compound; space group; system; lab value; method; remark; result
triclinic Cr4NbNi3O12; P1, #1; -; -; r²SCAN+U; the magnetic order is undecided; "largest atomic moment 2.47 μB; magnetisation 0.29 T; lead of parallel spins over the best other order -35.8 meV per magnetic atom"
monoclinic O4PdTi; P21/c, #14; no spin; -; r²SCAN; -; calculated least direct gap 0.67 eV
hexagonal Li3O; P63/mcm, #193; -; -; r²SCAN; -; magnetic moment 0.00 μB per atom
Ni2Pd6Te; Cmmm; double counting: fixed, bands: r2scan, kelvin: 600; -; r²SCAN+DMFT at 600 K with a fixed double counting, paramagnetic; -; "paramagnet's gap by DMFT 0.0 eV; paramagnet's largest lasting local moment along one axis by DMFT 0.71 μB; largest instantaneous local moment along one axis by DMFT 1.04 μB"
orthorhombic Mn2O4Si; Pnma, #62; -; volume = 11.61 Å³/atom (diffraction); r²SCAN+U; -; volume 11.6 Å³ per atom
Na2Cu3O4; Pnma; -; -; r²SCAN; -; "density 4.58 g/cm³; energy above competing phases 13 meV/atom; cohesive energy 3.86 eV/atom; states at Fermi level 0.25 per eV per atom"
Hf3TiN5; P21/m; -; -; r²SCAN; -; "density 9.86 g/cm³; energy above competing phases 20 meV/atom; cohesive energy 7.17 eV/atom; states at Fermi level 0.13 per eV per atom"
monoclinic HTlV; P21/m, #11; -; -; r²SCAN; -; volume 15.3 Å³ per atom
chalcopyrite GeSb2Zn; I-42d, #122; (116) slab; -; r²SCAN+D4; -; surface energy 0.67 J/m²
tetragonal MgPd8Pt71; P4/m, #83; -; -; r²SCAN; -; "density 20.07 g/cm³; energy above competing phases 1 meV/atom; cohesive energy 5.52 eV/atom; states at Fermi level 1.66 per eV per atom"
monoclinic CuLa3O5; C2/m, #12; -; -; r²SCAN; -; volume 18.0 Å³ per atom
tetragonal As4Ba3Fe4P2Zn2; I4mm, #107; -; -; r²SCAN; -; formation energy -0.76 eV per atom